DFT results

formula  symmetry  system  method  remark  atomic volume [Å³ per atom]  experimental value
AlGa5P6  Cm, #8  ε_biax = +1% in the (100) plane  PET-OMAD-S (machine-learned potential)  -  20.5  -
HfMoRu2N2  P4mm, #99  -  LDA  -  12.1  -
Re3C  Cmcm, #63  pressure: 6 GPa  PET-OMat-S (machine-learned potential)  -  12.3  -
Ba2ZnTeO6  Fm-3m, #225  ε_biax = +1% in the (001) plane  PET-OMAD-S (machine-learned potential)  -  13.8  -
YSc2In2N5  Imm2, #44  ε_biax = -0.8% in the (001) plane  PET-MAD-S 1.6 (machine-learned potential)  -  12.3  -
Mo5Ag2  Fmmm, #69  ε_biax = -2.25% in the (001) plane  PBEsol  -  15.3  -
LiPdGa2  Fm-3m, #225  -  PBEsol  -  14.0  volume 13.87 Å³/atom (diffraction)
CuPt-ordered GaAlAs2  R3m  at 2 GPa  LDA  -  21.8  -
ordered Ba0.5Sr0.5HfO3  P4/mmm, #123  P4/mmm-ordered, unlike-pair fraction 33%  r2SCAN  -  14.1  -
CoNi3Si8  P4/mmm  -  LDA  -  12.5  -
Zr3Ga2  P4/mbm, #127  ε_biax = -1.5% in the (001) plane  PBEsol  -  19.1  unstrained Zr3Ga2 (P4/mbm): volume 19.94 Å³/atom (diffraction)
zinc-blende silver monochloride  -  -  PBEsol  -  25.0  AgCl (Fm-3m): volume 21.33 Å³/atom (diffraction)
WMo5  P2/m, #10  -  PET-OMat-S (machine-learned potential)  -  15.9  -
PdNi3Ge4  Pm, #6  -  MACE-MPA-0 (machine-learned potential)  -  14.4  -
CaCd2P2  P-3m1, #164  pressure: 6 GPa  MACE-MPA-0 (machine-learned potential)  -  21.1  CaCd2P2 (P-3m1) at ambient pressure: volume 22.28 Å³/atom (diffraction)
molybdic anhydride  Cmcm, #63  pressure: 4 GPa  LDA  -  11.1  MoO3 (Pnma) at ambient pressure: volume 12.68 Å³/atom (diffraction)
HfNbN2  P-6m2, #187  -  r2SCAN  -  11.1  -
SnGeS2  R-3m  -  PBE  -  22.3  -
NbWAl10  P312, #149  ε_biax = +3% in the (0001) plane  MACE-MPA-0 (machine-learned potential)  -  16.1  -
La2MnSnO6  C2/m, #12  uniaxial strain ∥ [100]: +1%  PBEsol  -  13.3  -
Ta4FeTe4Se4  F-43m  -  r2SCAN  not the ground state  25.2  -
gadolinium oxide bromide  P4/nmm, #129  ε_biax = -3% in the (001) plane  PBE+D3(BJ)  -  19.9  -
33R-carborundum  -  uniaxial strain ∥ [1-100]: -1%  PET-MAD-S 1.6+D3(BJ) (machine-learned potential)  -  10.2  unstrained SiC (P3m1): volume 10.34 Å³/atom (diffraction)
Pb2ScNbO6  P4/mmm  -  PBE  -  13.7  -
ordered Sc0.5Al0.5N  P3m1, #156  -  PBEsol  -  12.3  -
ordered Sc0.5In0.5N  P2/m, #10  -  PET-MAD-S 1.6 (machine-learned potential)  -  11.9  -
ordered W5Ge0.5Si2.5  Fmm2, #42  uniaxial strain ∥ [010]: +1.2%  PBEsol  -  14.4  -
ordered InP0.5As0.5  Pmn21, #31  uniaxial strain ∥ [100]: +1%  SevenNet-0+D3(BJ) (machine-learned potential)  -  26.9  -
alpha-trisilicon tetranitride  -  uniaxial strain ∥ [0001]: +2.4%  PET-OMat-S+D3(BJ) (machine-learned potential)  -  10.6  unstrained Si3N4 (P31c): volume 10.49 Å³/atom (diffraction)
rock-salt aluminium arsenide  -  ε_biax = +3% in the (001) plane  LAK  -  19.3  unstrained AlAs (F-43m): volume 22.67 Å³/atom (diffraction)
MoGa  P213  -  r2SCAN  -  15.4  -
Ba2SnTiO6  Pmm2, #25  pressure: 3 GPa  rigid-ion Morse (force field)  doubtful  13.2  -